First-principles data

KNaTeS<sub>2</sub> [Cmc2<sub>1</sub>, orthorhombic] by DFT-HSE06 → theoretical minimum direct band gap 1.49 eV
cubic BaZrO<sub>3</sub> [Pm-3m, cubic] by DFT-r2SCAN → volume per atom 14.9 Å³/atom; vs experimental value: volume = 14.73 Å³/atom (diffraction)
NaBe<sub>2</sub>(BO<sub>3</sub>)F<sub>2</sub> [R-3c, rhombohedral] by r2SCAN, of the electrons alone, at long wavelengths → optical birefringence 0.073, refr. index 1.507
Sr<sub>3</sub>Al<sub>2</sub>N<sub>4</sub> [Pnna, orthorhombic] by DFT-r2SCAN → volume per atom 15.7 Å³/atom
TlBi [Pm-3m] by DFT-r2SCAN → volume per atom 30.8 Å³/atom
alpha-PdCl<sub>2</sub> by r2SCAN+rVV10 → Cl EFG V<sub>zz</sub> -19.17 10²¹ V/m², Cl quadrupolar asymmetry parameter η<sub>Q</sub> 0.24, ³⁵Cl nuclear quadrupole resonance frequency 19.12 MHz, magnitude of the quadrupole coupling constant (QCC) of ³⁵Cl 37.88 MHz
NaHf<sub>3</sub>P<sub>4</sub> [R-3m, rhombohedral] by DFT-r2SCAN → volume per atom 19.9 Å³/atom
Tl<sub>2</sub>Pb<sub>2</sub>Te<sub>3</sub> [R-3m, rhombohedral] by r2SCAN with spin-orbit coupling → band gap calculated with r2SCAN including spin-orbit coupling 0.09 eV, topological gap Δ<sub>topo</sub> at the r2SCAN level 0.00 eV
NaTl8 [P6/mmm] by DFT-r2SCAN → maximum zone-center phonon frequency without the nonanalytic correction 99 1/cm, minimum optical vibrational frequency -11 1/cm
LaPdSi<sub>3</sub> [I4mm, tetragonal] by linear response in r2SCAN → dimensionless e-ph coupling constant 0.41; vs experimental value: electron–phonon coupling constant = 0.51 (polycrystal, by McMillan's formula, from Tc and Debye temperature)
BaSbH [P4/nmm, tetragonal] by r2SCAN+rVV10 → enthalpy of formation -0.69 eV per atom
PaGeAs [P4/nmm] by DFT-r2SCAN → enthalpy of formation -0.85 eV per atom